formula & space group & case & method & remark & result & measured \\
\hline
BrFPb & P4/nmm & - & r2SCAN+rVV10 & - & magnetic moment 0.00 μ_B/atom & - \\
Ag2Cd2P3S9 & C2/m & - & HSE06 & - & calculated minimum direct energy gap 2.90 eV; density 3.50 g/cc; decomposition energy (negative if stable) 9 meV/atom & - \\
B$_4$CoGa$_3$O$_{12}$ & P$\bar{1}$ & - & r²SCAN & - & V/N 8.4 Å³ per atom & - \\
sodium bismuth oxide Na$_3$BiO$_3$ & I$\bar{4}$3m & F atom occupying an O lattice site (F$_{\mathrm{O}}$) & the study of a defect in HSE06 (with r2SCAN's lattice and size correction) & - & dopant donor level below the CBM (HSE06) 1.98 eV; acceptor transition level of the defect above the valence band maximum (HSE06) 3.06 eV; ionisation energy of the defect's deepest level with respect to the nearer band edge (HSE06) 1.98 eV & - \\
bismuth scandium oxide BiScO$_4$ & P4/m & - & r²SCAN & - & density 5.43 g/cc; decomposition energy (negative if stable) 120 meV/atom; atomisation energy per atom 4.98 eV per atom & - \\
Ho-Ga compound Ho$_3$Ga$_8$ & Immm & (1 1 4) face & r²SCAN & - & WF 4.13 eV & - \\
cristobalite-like GeSe$_2$ & I$\bar{4}$2d & - & DD-RSH-CAM with spin-orbit coupling & - & calculated E$_{gap}$ 2.67 eV & GeSe2 (amorphous): optical gap = 2.2 eV (optical absorption) \\
hafnium tin sulfide HfSnS$_3$ & Pnma & - & r2SCAN+rVV10 & - & formation energy per atom -1.22 eV per atom & - \\
gallium rhodium tin oxide Ga$_{15}$RhSn$_8$O$_{40}$ & P1 & - & r2SCANh & - & formation energy per atom -1.89 eV per atom & - \\
Co-Cu-Ga compound Co$_3$CuGa$_4$ & Im$\bar{3}$m & - & r2SCAN+D3 & - & magnetic moment 0.28 μ_B/atom & - \\
AsK$_2$Mg$_2$P & Pmma & - & HSE06 & - & V/N 26.0 Å³ per atom & - \\
RaS$_4$Se$_3$ & P3 & - & r2SCAN+rVV10 & - & magnetic moment 0.00 μ_B/atom & - \\
LuScMg4Rh4 & P4/mmm & - & r²SCAN & - & calculated E$_{gap}$ 0.00 eV & - \\
Al$_{16}$Br$_{11}$I$_{13}$P$_8$ & P1 & - & r²SCAN & - & V/N 31.0 Å³ per atom & - \\
Zr-Ir-Au compound Zr$_5$Ir$_3$Au$_7$ & Imm2 & - & r²SCAN & - & density 14.76 g/cc; decomposition energy (negative if stable) 50 meV/atom; atomisation energy per atom 5.59 eV per atom; total DOS at the Fermi energy 0.42 per eV per atom & - \\
V5Si3 & I4/mcm & (301) surface & r²SCAN & - & surface formation energy 2.73 J/m^2 & - \\
Ca$_3$CeNaO$_{13}$V$_3$ & P$\bar{1}$ & - & r2SCAN+U & - & formation energy per atom -2.97 eV per atom & - \\
tantalum iridium aluminum antimonide Ta$_3$Ir$_4$Al$_2$Sb$_3$ & Fmm2 & - & DD-RSH-CAM with spin-orbit coupling & - & calculated lowest direct band-to-band transition energy minus band gap in DD-RSH-CAM 0.06 eV & - \\
As$_5$Sc$_6$Se & P$\bar{6}$m2 & - & r²SCAN & - & density 4.84 g/cc; decomposition energy (negative if stable) 29 meV/atom; atomisation energy per atom 5.06 eV per atom; total DOS at the Fermi energy 0.23 per eV per atom & - \\
Zr-Ni-Rh compound Zr$_2$Ni$_6$Rh & C2/m & - & r²SCAN & - & rigidity modulus 78 GPa; E 206 GPa & - \\
oP10-B$_4$Fe & - & - & r²SCAN & - & incompressibility 283 GPa & bulk modulus = 252 GPa (orthorhombic Pnnm, 300 K, single crystal X-ray diffraction in diamond anvil cell) \\
As$_3$TeTh$_3$ (02$\bar{2}$1) surface & R3c & - & r²SCAN & on the As side of (02−21), N next to Th, H to As and Th & r2SCAN NH$_3$* dissociation barrier 0.95 eV; NH$_3$ dissociation TS energy (r2SCAN) -0.21 eV; DFT-r2SCAN energy of side-by-side NH$_3$ dissociation products -1.10 eV & - \\
NaSr4O4F & I4/m & - & PBEsol & - & calculated E$_{gap}$ 3.45 eV & - \\
cesium strontium bromide CsSrBr$_3$ & Pnma & - & r2SCAN+U ΔSCF, scaled to measurement & - & estimated energy of the first Ce³⁺ 4f–5d absorption band 3.59 eV & - \\
tantalum niobium telluride Ta$_7$Nb$_6$Te$_{26}$ & Ama2 & (1 0 0) face & r2SCAN+rVV10 & - & surface formation energy 0.15 J/m^2 & - \\
AgAlO$_6$Si$_2$ & C2/c & - & HSE06 & - & formation energy per atom -2.51 eV per atom & - \\
Ge2ClF3 & P212121 & - & r2SCAN+rVV10 & - & incompressibility 13 GPa & - \\
Cu2HfI6 & Pc & - & r2SCAN+rVV10 & - & E$_{exfol}$ 12.3 meV Å⁻² & - \\
Sb$_2$SnTe$_4$ & R$\bar{3}$m & - & optB86b-vdW & - & E$_{exfol}$ 25.0 meV Å⁻²; monolayer ionization potential 5.03 eV; net sheet magnetisation of a free-standing layer 0 μB per nm²; calculated difference between the minimum direct gap and the fundamental band gap of the freestanding monolayer 0.11 eV; calculated band gap increase from bulk to freestanding monolayer 0.56 eV & - \\
GdBi15Te15Se16S & P1 & - & r2SCAN+rVV10 & - & formation energy per atom -0.36 eV per atom & - \\
palladium gallium silicide Pd$_2$GaSi & P2$_1$/m & - & r²SCAN & - & density 8.52 g/cc; atomisation energy per atom 4.50 eV per atom; total DOS at the Fermi energy 0.232 per eV per atom & - \\
barium mercury oxide BaHgO$_2$ & P6$_3$/mcm & - & r2SCAN+rVV10 & - & formation energy per atom -1.72 eV per atom & - \\